Mo3Rh4Ir (Cmm2) was studied in PET-OMat-S (machine-learned potential), where its modulus of rigidity (Hill average) equals 115.6 GPa, its Young's modulus E in the Hill approximation equals 301.5 GPa, its Poisson's ratio (Hill) equals 0.304, its polycrystalline longitudinal sound velocity equals 5.710 km s⁻¹, its polycrystalline shear wave velocity equals 3.029 km s⁻¹ and its Θ<sub>D</sub> (elastic) equals 411.5 K.

cubic SrCaFeH<sub>6</sub> (F-43m) was studied in SCAN, where its computed band gap equals 2.27 eV.

Ti5NbNi6 (Immm) was studied in r2SCAN, where its E<sub>form</sub> equals -0.35 eV atom⁻¹.

Within WC, rhombohedral PbHg<sub>2</sub>ZnTe<sub>4</sub> (R3m) is found to have a directional harmonic mean hole mass ⟨1/m<sub>h</sub>*⟩⁻¹ of 0.233 m0.

Within HSE06, tetragonal Li<sub>5</sub>PSe (P4/mmm) (lattice fixed to that of Li<sub>5</sub>PS) is found to have a computed direct band gap of 2.841 eV and a directional harmonic mean hole mass ⟨1/m<sub>h</sub>*⟩⁻¹ of 0.432 m0.

Within r²SCAN+rVV10, tetragonal VZnHgGa (I4/mmm) is found to have a computed band gap of 0.00 eV.

Within r2SCAN, BeCdSnO4 (I-4) is found to have a modulus of rigidity (Hill average) of 36.06 GPa, a Young's modulus E in the Hill approximation of 95.86 GPa, a C11 of 173.9 GPa, a C12 of 93.21 GPa and a C13 of 71.02 GPa.

HfGe (Immm) was studied in r2SCAN, where its bulk modulus equals 127 GPa.

Within r²SCAN+D3(BJ), trigonal V<sub>3</sub>S<sub>5</sub>Se (P3m1) is found to have a theoretical density of 4.076 g/cm³, an avg. NN distance r<sub>NN</sub> of 2.366 angstrom, an a-axis length of 3.195 angstrom, a unit cell dimension c of 18.07 angstrom and a ⟨d<sub>NN</sub>⟩ (V site, 6-fold coordination) of 2.374 angstrom.

Within MACE-MPA-0+D3(BJ) (machine-learned potential), orthorhombic NaTaO<sub>3</sub> (Pnma) is found to have a mean atomic volume of 11.9 Å^3/atom. In experiments on it, the volume is 11.74 Å³/atom (diffraction).

Ta5MoSi2 (P-4m2) was studied in PBEsol, where its reflectivity at 589 nm equals 53.25 % and its refractive index at a wavelength of 193 nm equals 1.802.

fergusonite LuNbO4 (C2/c) (+1% uniaxial strain along [010]) was studied in HSE06, where its maximum first-shell bond length around oxygen equals 1.912 angstrom and its avg. transverse strain ε<sub>T</sub> equals -0.194 %.

Ca5Bi2OSe (P4/mmm) was studied in r2SCAN, where its E<sub>form</sub> equals -1.82 eV atom⁻¹.

tetragonal La<sub>4</sub>Ag<sub>3</sub>Au (P4/mmm) (at 2 GPa) was studied in r2SCAN, where its mean atomic volume equals 26.7 Å^3/atom.

Within LAK, tetragonal NbF<sub>5</sub> (P4/n) (at 6 GPa) is found to have an average electron effective mass of 2.50 m0.

MoNi5 (P-62m) was studied in PBEsol, where its E<sub>form</sub> equals -0.07 eV atom⁻¹.